Computed values

We ran PBEsol on Pb3SnS4 [R-3m] (on the lattice of Pb3SnSe4) and found that its lowest optical phonon at the zone centre (negative if imaginary) is -75.17 cm⁻¹.
We ran r2SCAN on NbZn2Si [#123] and found that its energy of formation is -0.2 eV/atom.
When vacancy-ordered double perovskite Cs2TeBr6 [Fm-3m] is calculated with RS-DDH, the theoretical band gap is 3.3 eV. Measurements on Cs2TeBr6 (Fm-3m) find an optical gap of 2.68 eV (powder, UV-visible absorption).
We ran PBEsol on Rh2CuAl3 [P4/mmm] and found that its bulk modulus is 181 GPa.
When W2Al2S5O3 [#44] is calculated with PBEsol (remark: doubtful), the density of states within about 0.4 eV of the Fermi level is 0.264 states/eV per atom.
We ran HSEsol on CuGe2Sb2As [#8] and found that its volume is 25 Å³/atom.
We ran MACE-MPA-0 (machine-learned potential) on Zn6S3Se2Te [#156] and found that its energy of formation is -0.7 eV/atom.
We ran HSE06 on Ti3RhPt2 [#123] (remark: doubtful: it includes the strain energy of another functional's geometry) and found that its energy of formation is -0.9 eV/atom.
We ran HSE06 on LiTiPdTl [#216] and found that its theoretical band gap is 0.7 eV.
We ran WC on CoNi2In2 [#156] (remark: doubtful: it includes the strain energy of another functional's geometry) and found that its energy of formation is 0.1 eV/atom.
When chalcopyrite AgGaS2 [#122] (under biaxial strain of +3% in the (110) plane, other dimensions fixed) is calculated with PET-OMat-S (machine-learned potential), the lowest optical phonon at the zone centre (negative if imaginary) is 35.72 cm⁻¹.
When PtCu [#194] is calculated with PBEsol, the density of states within about 0.4 eV of the Fermi level is 0.531 states/eV per atom and the highest zone-centre vibration of the computed cell is 242.8 cm⁻¹.
We ran PET-OMAD-S (machine-learned potential) on KCuO2 [#63] and found that its volume is 17 Å³/atom. In the lab, KCuO2 (Cmcm) shows a volume of 17.39 Å³/atom (diffraction).
When NaGaSTe [#9] is calculated with r2SCAN, the hole mass (harmonic mean over directions) is 0.597 m_e, the shear modulus (Hill average) is 12.03 GPa, the Young's modulus (Hill average) is 31.76 GPa, the Poisson's ratio (Hill average) is 0.320 and the longitudinal speed of sound in a polycrystal is 3.464 km/s.
When CsRbTe [#129] (under biaxial strain of +3% in the (001) plane, other dimensions fixed) is calculated with PBEsol+D3(BJ)-ATM, the static permittivity is 6.
We ran PET-OMat-S (machine-learned potential) on SrInBi [#156] (remark: without LO-TO splitting) and found that its top optical phonon is 110 cm-1.
When HgF2 [#62] (uniaxial strain ε = +3% along [100]) is calculated with HSE06 (remark: doubtful: two programs disagree under PBEsol), the lattice constant c is 7.215 Å and the mean transverse strain is -2.710 %.
When ZrTiPd [#123] is calculated with r2SCAN+SOC, the density of states within about 0.2 eV of the Fermi level is 0.690 states/eV per atom.
When Rb2HgSiSe4 [#121] is calculated with HSE06, the theoretical band gap is 2.8 eV.
We ran LDA on CuAlSnSe4 [I-4] (-2% biaxial strain in the (001) plane) and found that its volume is 23 Å³/atom.
When VZn7 [#225] is calculated with r2SCAN, the volume is 14 Å³/atom.
When NbNiSi [#129] is calculated with SCAN, the density of states within about 0.2 eV of the Fermi level is 0.775 states/eV per atom.
We ran HSE06 on Fr2KYI6 [#225] (remark: doubtful) and found that its hole mass (harmonic mean over directions) is 1.260 m_e.
When GeB [#45] is calculated with optB88-vdW, the density of states within about 0.2 eV of the Fermi level is 0.129 states/eV per atom.
When HfS2 [#227] is calculated with PBEsol, the lowest optical phonon at the zone centre (negative if imaginary) is 49.91 cm⁻¹, the mean lattice thermal conductivity at 300 K is 4.750 W/(m K) and the mean lattice thermal conductivity at 300 K with a single isotope of each element is 4.767 W/(m K).
We ran r2SCAN on Sc2SeP [P63/mmc] and found that its volume is 20 Å³/atom.
We ran MACE-MPA-0 (machine-learned potential) on Pd7Cd [#225] (uniaxial strain ε = -2.4% along [110]) and found that its lowest optical phonon at the zone centre (negative if imaginary) is 83.16 cm⁻¹.
When Au2CdHfSe2Te2 [Fmm2] is calculated with DD-PBE0, the theoretical smallest direct gap is 1.186 eV.
We ran r2SCAN on FeNi2Se4 [C2/m] (remark: doubtful) and found that its volume is 18 Å³/atom.
We ran r2SCAN on CoCuIn3 [#156] and found that its phonon-limited resistivity at 300 K is 11 μΩ cm.
When V2MoO8 [#35] (uniaxial strain ε = -1% along [001]) is calculated with HSE06 (remark: doubtful: it relaxed to a cell whose proportions differ from the given one's by over 8%), the theoretical smallest direct gap is 3.076 eV, the energy relative to the unstrained cell is 0.035 meV/atom and the uniaxial stress, positive in tension is -0.117 GPa.
We ran HSE06+D3(BJ) on In3GaS4 [#160] and found that its theoretical band gap is 1.7 eV.